DFT results

Ge1 Ta1 (Pnma, No. 62)
functional: r²SCAN
calculated density: 12.72 g/cm^3
formation energy ΔE$_{cp}$ relative to the most competing phases: 264 meV per atom
energy of cohesion: 5.95 eV per atom
density of states at the Fermi level: 0.66 per eV per atom

BaCa3Ti4O12 (I4mm)
functional: r2SCAN+rVV10
mean atomic volume: 12 A^3/atom

F1 Li2 O2 Ti1 (P$\bar{3}$m1, No. 164)
functional: r²SCAN
mean atomic volume: 9 A^3/atom

Ga5 Sc2 Zn1 (P4/mmm, No. 123)
functional: r²SCAN
E$_{form}$: -0.5 eV per atom

As7 F48 Mo1 N8 O16 (P$\bar{1}$, No. 2)
functional: r2SCAN+rVV10
mean atomic volume: 12 A^3/atom

orthorhombic perovskite LaGaO$_3$
functional: r2SCAN+rVV10
modulus of rigidity (G): 89 GPa
Young's modulus (Y): 231 GPa

stannite-type CuZn$_2$InS$_4$
functional: DD-r2SCANH with spin-orbit coupling
theoretical bandgap energy: 2.2 eV

open-framework Si (Si24) (Cmcm, No. 63), substitutional Te dopant (TeSi)
functional: the study of a defect (r2SCAN, against HSE06's band edges)
ΔH$_f$ of the defect at E$_F$ = E$_{VBM}$ + E$_g$/2 in its most favorable growth limit: 1.85 eV
defect formation energy at mid-gap on the lowest-energy site under the most favorable growth conditions: 1.82 eV

Li7 O16 W5 (P$\bar{1}$, No. 2)
functional: r2SCAN+U
mean atomic volume: 11 A^3/atom

Ag2GaAlTe4 (I-4)
functional: the study of doping limits (r2SCAN+rVV10, against HSE06's band edges)
n-type doping limit below the CBM: 0.776 eV
p-type Fermi level limit above E$_v$: -0.23 eV

rhombohedral Th$_2$Fe$_7$
functional: r²SCAN
mean atomic volume: 16 A^3/atom
measured: Th2Fe7 (P63/mmc): volume = 16.08 Å³/atom (diffraction)

Cl1 Hf1 N1 (R$\bar{3}$m, No. 166), scheme: MBD-FI, parts: layers
functional: HSE06+TS (on r2SCAN+D4's structures)
HSE06 exfoliation energy E$_{exf}$ with TS dispersion correction: 23.0 meV/Å^2

Li7 Mg6 (R$\bar{3}$m, No. 166), (10$\bar{1}$13) face
functional: r²SCAN
remark: on (1 0 −1 13), next to Li
energy barrier for dissociating gaseous H$_2$ on the surface (r²SCAN): 0.317 eV
r2SCAN transition-state energy for H$_2$ dissociation: 0.32 eV

O6 Te1 Tm2 (P4$_2$/mnm, No. 136)
functional: HSE06
E$_{form}$: -2.6 eV per atom

LuY7Cr8Te8O48 (P-1), (001) surface
functional: r2SCAN+U
E$_{vac}$ − E$_{VBM}$: 6.2 eV

Al1 Co2 Y2 (Immm, No. 71), ion: Co, by: vacancy, directions: 1
functional: r2SCAN (on a learned potential's structures, which DFT didn't relax again where its forces were small, with any size correction from that potential's own relaxations)
migration energy for vacancy-mediated Co diffusion along the most favorable pathway: 0.86 eV

Ca2 Ir1 O6 Rh1 (C2/m, No. 12)
functional: r²SCAN
first-stage gravimetric O$_2$ release capacity: 1.1 %

Cs2 Se5 Si2 (C2/c, No. 15), (100) face
functional: r2SCAN+rVV10
E$_{vac}$ − E$_{VBM}$: 5.2 eV

F3 Tl2 (C2/m, No. 12)
functional: derived from HSE06, and from the study of self-trapping (r2SCAN, with the carrier's self-interaction removed), with any spin-orbit correction
theoretical band gap (including any spin-orbit correction) minus the self-trapped hole level depth: 0.43 eV

Dion–Jacobson layered perovskite CsBa$_2$Ta$_3$O$_{10}$
functional: r²SCAN
modulus of rigidity (G): 53 GPa
Young's modulus (Y): 135 GPa

Ca19In8N7 (Fm-3m), neutral N vacancy, N-rich
functional: r²SCAN
defect formation energy: 3.0 eV

Y4SbS2 (Cmcm)
functional: HSE06
theoretical bandgap energy: 0.0 eV

Al1 Mg8 O32 Sc15 (R$\bar{3}$m, No. 166)
functional: PBE0, of the electrons alone, at long wavelengths
refr. index: 1.856
linear birefringence: 0.011

Cs8Cd7In8ReF48 (Cm)
functional: r²SCAN
calculated density: 4.97 g/cm^3
formation energy ΔE$_{cp}$ relative to the most competing phases: 55 meV per atom
energy of cohesion: 3.86 eV per atom
density of states at the Fermi level: 0.05 per eV per atom